{"compound": "NaAs3O4Br2", "space_group": "Amm2", "method": "PBEsol+D3(BJ)", "calculated direct band gap [eV]": 1.992}
{"compound": "Cs₂BaPb₂Te₄", "space_group": "C2/m, monoclinic", "method": "HSE06", "calculated direct band gap [eV]": 1.428, "m_h* (harmonic average over directions) [m₀]": 0.959}
{"compound": "C₈H₆N₂O₂S₄", "space_group": "P1̄, triclinic", "system": "at 4 GPa", "method": "TASK", "calculated direct band gap [eV]": 1.183}
{"compound": "SrAuO₂", "space_group": "C2/m, monoclinic", "method": "r2SCAN0", "calculated direct band gap [eV]": 4.149}
{"compound": "SrTlO₆Cl", "space_group": "P312, trigonal", "method": "HSE06", "remark": "doubtful: two programs disagree under PBEsol", "calculated direct band gap [eV]": 2.742}
{"compound": "layered perovskite Ca₃Ti₂O₇", "system": "+1.5% biaxial strain in the (001) plane, other dimensions held", "method": "PBEsol", "calculated direct band gap [eV]": 2.587, "expt.": "unstrained Ca3Ti2O7 (Cmc21): band gap 3.94 eV (single crystal, 300 K, optical absorption)"}
{"compound": "AgGaSe2", "space_group": "P42/m", "method": "HSE06", "calculated direct band gap [eV]": 3.653, "median photon energy of the optical transitions [eV]": 6.754, "expt.": "AgGaSe2 (I-42d): band gap 1.83 eV"}
{"compound": "ordered In₀.₆₂₅Ga₀.₃₇₅P₀.₅As₀.₅", "space_group": "Cm, monoclinic", "method": "PBEsol", "calculated direct band gap [eV]": 0.221}
{"compound": "C₅H₄P₂O₃Te₂", "space_group": "P1̄, triclinic", "method": "r2SCAN+D3(BJ)", "calculated direct band gap [eV]": 1.111}
{"compound": "CdSe", "space_group": "P6₃/mmc, hexagonal", "method": "HSE06", "remark": "doubtful", "calculated direct band gap [eV]": 1.037, "expt.": "CdSe (α, P63mc): band gap 1.74 eV (298 K)"}
{"compound": "Rb₂K₂AgAuP₂", "space_group": "Pm, monoclinic", "system": "+1.5% biaxial strain in the (010) plane", "method": "PBEsol", "calculated direct band gap [eV]": 1.024}
{"compound": "Mg₂LaTaO₆", "space_group": "R3̄, rhombohedral", "method": "DD-r2SCANH", "calculated direct band gap [eV]": 6.842, "median photon energy of the optical transitions [eV]": 11.32}